At the DFT-PBEsol level, MoRu (P-6m2) shows a lattice constant a of 2.738 Å, a lattice constant c of 4.398 Å, a density of 11.46 g/cm³, a mean distance to the nearest neighbour of 2.708 Å and a shortest distance between two atoms of 2.708 Å.
According to DFT-PBEsol, La2O3 (P6/mmm) (under +2% of biaxial strain in the (0001) plane) has a lattice constant a of 6.425 Å and a lattice constant c of 3.226 Å.
According to r2SCAN+D3(BJ), Mg substituting for Sb in rhombohedral antimony tritelluride (7.14% Mg-doped) has a lattice constant a of 4.257 Å, a lattice constant c of 30.84 Å, a mean distance from the doped site to its 6 nearest neighbours of 2.982 Å and a change in volume per atom of -1.321 %.
At the rev-vdW-DF2 level, Fe substituting for Ti (next to 3 Se and 3 Te) in Ti2SSe2Te (P3m1) (1/8 substitution) (remark: doubtful) shows a lattice constant a of 3.439 Å, a lattice constant c of 12.84 Å, a mean distance from the doped site to its 6 nearest neighbours of 2.541 Å and a change in volume per atom of -2.600 %.
According to DFT-PBE, PtCu6 (C2/m) has a lattice constant a of 8.633 Å, a lattice constant b of 2.703 Å, a lattice constant c of 7.588 Å, a density of 10.84 g/cm³, a mean distance to the nearest neighbour of 2.553 Å and a β of the conventional cell of 93.83 °.
At the DFT-r2SCAN level, K2Au3 (Immm) shows a lattice constant a of 4.905 Å, a lattice constant b of 5.498 Å, a lattice constant c of 10.04 Å, a density of 8.211 g/cm³, a mean distance to the nearest neighbour of 2.992 Å and a shortest distance between two atoms of 2.705 Å. When it is measured, a = 4.875, b = 5.545, c = 10.004 Å (diffraction, on the paper's own axes).
At the PBE+D3(BJ) level, As substituting for Te (site 1 of 4) in ordered In0.25Ga0.75Te (P3m1) (6.25% As-doped) shows a lattice constant a of 4.133 Å, a lattice constant c of 16.39 Å, a mean distance from the doped site to its 3 nearest neighbours of 2.479 Å and a change in volume per atom of -2.620 %.
According to DFT-PBE, Si substituting for Al (site 2 of 3) in In2GaAl3N6 (P3m1) (1/9 substitution) has a lattice constant a of 3.264 Å, a lattice constant c of 16.31 Å, a mean distance from the doped site to its 4 nearest neighbours of 1.827 Å and a change in volume per atom of -0.135 %.
At the PBE+D3(BJ) level, hafnium diselenide (P6_3/mmc) shows a lattice constant a of 3.634 Å, a lattice constant c of 12.66 Å, a density of 7.715 g/cm³, a mean distance to the nearest neighbour of 2.687 Å and a mean spacing of the layers of 6.332 Å. Measurements on HfSe2 (P-3m1) find a density of 7.46 g/cm³.
At the DFT-PBE level, wolframite indium tantalate shows a lattice constant a of 4.887 Å, a lattice constant b of 5.881 Å and a lattice constant c of 5.226 Å. Experiment gives it a = 4.826, b = 5.775, c = 5.155 Å (wolframite, powder XRD, on the paper's own axes).
According to DFT-PBEsol, C substituting for N (next to 2 Mo and 4 W) in ordered W0.5Mo0.5N (Pmm2) (1/16 substitution) has a lattice constant a of 2.850 Å, a lattice constant b of 2.844 Å, a lattice constant c of 4.949 Å, a mean distance from the doped site to its 6 nearest neighbours of 2.177 Å and a change in volume per atom of 0.081 %.
According to DFT-PBEsol, Ir2NiSi6 (I4/mmm) has a lattice constant a of 3.934 Å, a lattice constant c of 16.84 Å, a density of 7.793 g/cm³, a mean distance to the nearest neighbour of 2.398 Å and a shortest distance between two atoms of 2.359 Å.